Simulation summary

Task: estimate the DFT-r2SCAN result for rhombohedral Lu<sub>2</sub>OSeF<sub>2</sub> [R-3m] (-2% biaxial strain in the (11-20) plane).
Answer: volume 14 Å3/atom

Task: estimate the DFT-HSE06 result for tetragonal Al<sub>2</sub>GaInSb<sub>4</sub> [I-4].
Answer: bulk modulus B<sub>0</sub> 52 GPa

Task: estimate the DFT-PBEsol result for tetragonal Rb<sub>2</sub>SeI<sub>4</sub> [I4/mmm].
Answer: reciprocal of the direction-averaged inverse hole effective mass 3.455 m₀, polycrystalline shear modulus in the Voigt-Reuss-Hill approximation 5.16 GPa, Young's modulus E in the Hill approximation 12.94 GPa, elastic stiffness constant C<sub>11</sub> 18.48 GPa and elastic stiffness constant C<sub>12</sub> 4.47 GPa

Task: estimate the SevenNet-0+D3(BJ) (machine-learned potential) result for rhombohedral Au<sub>3</sub>La<sub>3</sub>SbP<sub>2</sub>H<sub>3</sub> [R3].
Answer: highest phonon frequency at q = 0 for the cell used in the calculation 1217 cm-1

Q: What does DFT (LDA) give for monoclinic Sr<sub>6</sub>Te<sub>2</sub>S<sub>3</sub>Se [C2]?
A: The theoretical direct band gap is 2.276 eV.

Q: What does DFT-HSE06 give for hexagonal CrAs<sub>2</sub> [P6<sub>3</sub>/mmc] (remark: without LO-TO splitting)?
A: The top zone-centre optical mode is 432 cm-1.

Q: What does DFT-r2SCAN give for tetragonal Mo<sub>5</sub>W<sub>3</sub> [P4/mmm] (on the lattice of W3Cr5)?
A: The frequency of the lowest Γ-point optical mode (negative values denote imaginary frequencies) is 92.15 cm-1.

Task: estimate the MACE-MPA-0 (machine-learned potential) result for tetragonal Ti<sub>3</sub>Sr<sub>4</sub>O<sub>10</sub> [I4/mmm] (+0.8% biaxial strain in the (110) plane).
Answer: volume 13 Å3/atom

Q: What does r²SCAN-L give for orthorhombic W<sub>2</sub>SiGe<sub>3</sub> [Amm2]?
A: The volume is 15 Å3/atom.

Task: estimate the DFT-HSE06 result for rhombohedral InRh<sub>2</sub>Ba [R-3m].
Answer: frequency of the lowest Γ-point optical mode (negative values denote imaginary frequencies) 45.01 cm-1

Q: What does rVV10 give for trigonal MnSeF [P3m1] (+2.25% shear strain between [11-20] and [1-100])?
A: The theoretical VBM–CBM gap is 0.0 eV.

Task: estimate the DFT (LDA) result for monoclinic Cd<sub>3</sub>MgOTe<sub>3</sub> [Pm] (remark: doubtful: it includes the strain energy of another functional's geometry).
Answer: formation enthalpy -0.6 eV/atom

Q: What does DFT-r2SCAN give for AlB2-type YSi<sub>2</sub> (+3.6% shear strain between [0001] and [1-100])?
A: The average nearest-neighbor distance is 2.579 Å, the minimum first-shell distance around Y is 3.031 Å and the longest Y bond length in the first coordination shell is 3.140 Å.

Task: estimate the DFT-HSE06 result for cubic IrCuHf<sub>2</sub> [Fm-3m].
Answer: DOS near E<sub>F</sub> (about ±0.2 eV) 0.392 states/eV per atom

Task: estimate the DFT-r2SCAN result for trigonal Cd<sub>3</sub>HgS<sub>2</sub>Te<sub>2</sub> [P3m1].
Answer: frequency of the lowest Γ-point optical mode (negative values denote imaginary frequencies) 18.54 cm-1

Q: What does DFT-PBEsol give for orthorhombic Al<sub>3</sub>GaAs<sub>3</sub>Sb [Pmm2]?
A: The conduction-band effective mass is 0.11 m₀.

Measurements on La2S3 (Pnma) find a volume of 25.78 Å³/atom (diffraction).
Task: estimate the DFT-PBEsol result for rhombohedral La<sub>2</sub>S<sub>3</sub> [R-3c].
Answer: volume 29 Å3/atom

Task: estimate the PET-OMat-S (machine-learned potential) result for tetragonal Mn<sub>8</sub>Pd [I4/mmm].
Answer: bulk modulus B<sub>0</sub> 50 GPa

Q: What does DFT-PBEsol give for rhombohedral SnGe<sub>4</sub> [R3m] (at 3 GPa)?
A: The theoretical VBM–CBM gap is 0.0 eV.

Q: What does SG4 give for tetragonal CuLa<sub>2</sub>Sr [P4mm]?
A: The formation enthalpy is 0.0 eV/atom.

Q: What does MS2 give for tetragonal Hf<sub>2</sub>N [I4<sub>1</sub>/amd]?
A: The theoretical VBM–CBM gap is 0.0 eV.

Q: What does rVV10 give for monoclinic GaInSe<sub>2</sub>Te [Cm] (-2.25% biaxial strain in the (001) plane, other dimensions held)?
A: The ΔE vs. the undeformed cell is 9.678 meV per atom and the average in-plane normal stress (+ tensile, − compressive) is -2.432 GPa.

Q: What does MACE-MPA-0 (machine-learned potential) give for ordered Ba0.5Ca0.5HfO3 [Imm2]?
A: The formation enthalpy is -3.5 eV/atom.

Q: What does DFT (LDA) give for triclinic AuSCl [P-1]?
A: The frequency of the lowest Γ-point optical mode (negative values denote imaginary frequencies) is 53.95 cm-1.

Q: What does DFT-HSE06 give for rhombohedral Sn<sub>6</sub>Si<sub>3</sub>Ge [R3m]?
A: The E<sub>mix</sub> (ref. Sn<sub>3</sub>Ge<sub>2</sub> and Sn<sub>3</sub>Si<sub>2</sub>, both R3m) is 5.447 meV per atom.

Task: estimate the CAM-B3LYP result for monoclinic ZrHfS<sub>4</sub> [P2/m] (-1% uniaxial strain along [010]).
Answer: theoretical direct band gap 4.426 eV

Q: What does DFT-r2SCAN give for BaSrMg [Imma] (on the lattice of BaCaMg)?
A: The average nearest-neighbor distance is 3.656 Å and the mean distance d<sub>avg</sub> of the 12 nearest atoms from the Sr site is 3.893 Å.

Task: estimate the HISS result for monoclinic SnCu<sub>10</sub>Ge [C2/m] (at 1.5 GPa).
Answer: volume 13 Å3/atom

Task: estimate the DFT-HSE06 result for tetragonal SnCdS<sub>2</sub> [P4/mmm].
Answer: DOS near E<sub>F</sub> (about ±0.2 eV) 0.122 states/eV per atom

Task: estimate the DFT-HSE06 result for orthorhombic Si<sub>2</sub>CGe [Fmm2].
Answer: frequency of the lowest Γ-point optical mode (negative values denote imaginary frequencies) 161.9 cm-1

Task: estimate the PET-MAD-S 1.6 (machine-learned potential) result for Cu3PSe4 [P-43m].
Answer: frequency of the lowest Γ-point optical mode (negative values denote imaginary frequencies) 70.25 cm-1

Task: estimate the SevenNet-0 (machine-learned potential) result for TaTiNb4Si4 [P4/m] (-0.5% biaxial strain in the (001) plane).
Answer: ΔE vs. the undeformed cell 0.532 meV per atom and average in-plane normal stress (+ tensile, − compressive) -1.063 GPa